optB88-vdW gives Co8MoWTa2 in P3m1, No. 156 a net spin moment of 0.26 Bohr magnetons per atom.

DFT-HSE06 gives FeS2I in C2/m, No. 12 a net spin moment of 0.00 Bohr magnetons per atom.

DFT (LDA) gives HfAgF6 in P4/mmm (P4/mmm order with 33% unlike pairs) (remark: doubtful: it includes the strain energy of another functional's geometry) an energy relative to the ordered Fm-3m structure of 110.4 meV per atom.

MACE-MPA-0 (machine-learned potential) predicts that Ba2HgMoO6 in Fm-3m has a Hill shear modulus of 31.46 GPa, a Hill Young's modulus E_H of 85.74 GPa, a single-crystal elastic constant C11 of 138.9 GPa, a single-crystal elastic constant C12 of 86.81 GPa, a single-crystal elastic constant C44 of 35.69 GPa and a ν_VRH of 0.363.

DFT-PBEsol gives HfGeO4 in I-4m2, No. 119 a Hill shear modulus of 59.74 GPa, a Hill Young's modulus E_H of 161.8 GPa, a single-crystal elastic constant C11 of 322.3 GPa, a single-crystal elastic constant C12 of 101.6 GPa and a single-crystal elastic constant C13 of 139.4 GPa.

DFT-r2SCAN gives Hf3Rh5 in Pbam a volume of 16.1 Å³ per atom. When it is measured, the volume is 15.90 Å³/atom (diffraction).

rev-vdW-DF2 predicts that Ga2Te5 in Cmc2_1, No. 36 has a volume of 32.1 Å³ per atom.

HSE06+D3 gives C8H6Br4 in P-1, No. 2 (at 8 GPa) a largest C–ligand distance in the first coordination shell of 1.466 Å and a relative volume change of -28.36 %.

DFT (LDA) gives C7H3ClN2O2 in P-1, No. 2 (at 1.5 GPa) a calculated E_g (direct) of 2.494 eV.

PET-OMat-S (machine-learned potential) gives Zr4Cu3Ni5Sn4 in P-43m a Hill shear modulus of 42.90 GPa, a Hill Young's modulus E_H of 116.2 GPa, a single-crystal elastic constant C11 of 165.1 GPa, a single-crystal elastic constant C12 of 117.2 GPa, a single-crystal elastic constant C44 of 63.35 GPa and a ν_VRH of 0.355.

DFT-PBEsol predicts that Cu4Y2Sb5 in I4/mmm, No. 139 has an electronic DOS in a window of about ±0.4 eV centered on the Fermi energy of 0.304 states/eV per atom, a Hill shear modulus of 26.54 GPa, a Hill Young's modulus E_H of 71.91 GPa, a single-crystal elastic constant C11 of 135.8 GPa, a single-crystal elastic constant C12 of 59.01 GPa and a single-crystal elastic constant C13 of 65.31 GPa.

DFT-r2SCAN gives FeMn3Ti4 in P4/mmm, No. 123 ((100) plane strained biaxially by +3%) a volume of 13.5 Å³ per atom.

PET-OMat-S (machine-learned potential) predicts that η2-AlCu in C2/m (+0.75% biaxial strain in the (001) plane) has an energy relative to the unstrained structure of 1.026 meV per atom and a mean in-plane stress σ_∥ (positive = tensile) of 1.546 GPa.

DFT-r2SCAN predicts that Ni2PbF6 in P-31m, No. 162 has a largest atomic spin magnetic moment of 1.753 μB.

SevenNet-l3i5 (machine-learned potential) gives SnHfBa2S6 in Pmn2_1, No. 31 a formation energy of -1.46 eV/atom.

LMBJ predicts that BeS in P-3m1, No. 164 has a directionally averaged hole effective mass (harmonic mean) of 1.043 mₑ.

DFT-r2SCAN gives HfMn2As2 in I4/mmm (on the lattice of HfMn2P2) a single-crystal elastic constant C33 of 476.4 GPa, a single-crystal elastic constant C44 of 97.70 GPa, a ν_VRH of 0.373, a longitudinal sound velocity v_l (polycrystalline) of 6.234 km/s, a polycrystalline transverse sound velocity of 2.803 km/s and a Debye temperature from elastic wave velocities of 401.4 K.

PET-OMAD-S (machine-learned potential) predicts that AlScZnTe4 in I-4, No. 82 has a volume of 32.0 Å³ per atom.

DFT-PBEsol gives Zn2Hg2CdS5 in R3m, No. 160 (at 2 GPa) a volume of 22.0 Å³ per atom.

DFT-r2SCAN gives PtTi3 in Cmcm, No. 63 a formation energy of -0.51 eV/atom.

DFT-r2SCAN predicts that Li9NTe3 in Pm-3m has a volume of 17.2 Å³ per atom.

PET-OMat-S (machine-learned potential) gives Pt3Al5 in C2/m a bulk modulus K of 115 GPa.

DFT (LDA) predicts that body-centered cubic Au has a volume of 16.8 Å³ per atom. When Au (Fm-3m) is measured, the volume is 16.96 Å³/atom (diffraction).

MACE-MPA-0 (machine-learned potential) gives SnSb2O6 in C2/c, No. 15 ((001) plane strained biaxially by -0.8%) an energy relative to the unstrained structure of 0.952 meV per atom and a mean in-plane stress σ_∥ (positive = tensile) of -1.409 GPa.

DFT-r2SCAN predicts that Mo5Ta3 in Imm2, No. 44 ((100) plane strained biaxially by +1%) has a volume of 16.7 Å³ per atom.

DFT-r2SCAN gives RuInO4 in P21/c (+3% biaxial strain in the (001) plane) a largest O–ligand distance in the first coordination shell of 2.172 Å and a relative change in the (001) interplanar spacing of -2.628 %.

DFT-r2SCAN gives ZnPtCoTi in F-43m, No. 216 (remark: not the ground state) a volume of 13.7 Å³ per atom.

PET-OMat-S (machine-learned potential) gives ScTiPd6 in P4/mmm (remark: without LO-TO splitting) a highest phonon wavenumber at q = 0 (without LO–TO splitting) of 230 cm-1.

DFT (LDA) predicts that VHf2TiO8 in C222, No. 21 has an electronic DOS in a window of about ±0.4 eV centered on the Fermi energy of 0.301 states/eV per atom, a spin polarisation of the electronic states near the Fermi level of 82.27 % and a largest atomic spin magnetic moment of 0.872 μB.

DFT-r2SCAN gives BiInO2 in C2/c, No. 15 a formation energy of -1.30 eV/atom.

PET-OMat-S (machine-learned potential) predicts that Co4Mn3Si in I4/mmm, No. 139 has a volume of 11.4 Å³ per atom.

DFT-HSE06 predicts that PbCdAu6 in Pmm2, No. 25 has a lowest zone-centre optic mode frequency (negative when imaginary) of 25.88 cm-1.